First-principles data

Within SCAN, a cubic AlN(1 1 0) slab (space group F4̄3m) (slab thickness = 7.8 Å) is found to have an electron affinity (EA) of 2.99 eV. Experimentally, AlN (wurtzite, P63mc) has an electron affinity of 1.9 eV (298 K).

Within DFT-PBE, a zincblende CdS(1 1 0) slab (slab thickness = 16.8 Å) is found to have an electron affinity (EA) of 4.63 eV. When CdS (P63mc) is measured, the electron affinity is 4.8 eV (single crystal, photoemission).

Within HSE06@PBE, a t-HfO₂(1 0 0) slab (slab thickness = 8.9 Å) is found to have an electron affinity (EA) of 1.36 eV. In experiments on HfO2 (phase not stated), the electron affinity is 2.7 eV.

a trigonal In₂NAs(112̄0) slab (space group P3m1) (slab thickness = 5.8 Å) was studied in DFT-PBEsol, where its electron affinity (EA) equals 4.63 eV.

The (11-20) surface of GaAl2P3 (space group P3m1) (7.7 Å film) was studied in revPBE, where its electron affinity (EA) equals 4.11 eV.

a tetragonal GaAl₂PAs₂(1 0 0) slab (space group I4̄m2) (slab thickness = 4.0 Å) was studied in DFT-PBE, where its electron affinity (EA) equals 3.66 eV.

Within DFT-PBEsol, the (0001) surface of corundum-type In2O3 (space group R-3c) (4.8 Å film) is found to have an electron affinity (EA) of 4.41 eV. Measurements on In2O3 (Ia-3) find an electron affinity of 4.5 eV.

a trigonal BaAlSiH(112̄0) slab (space group P3m1) (slab thickness = 10.8 Å) was studied in HSE03, where its electron affinity (EA) equals 3.10 eV.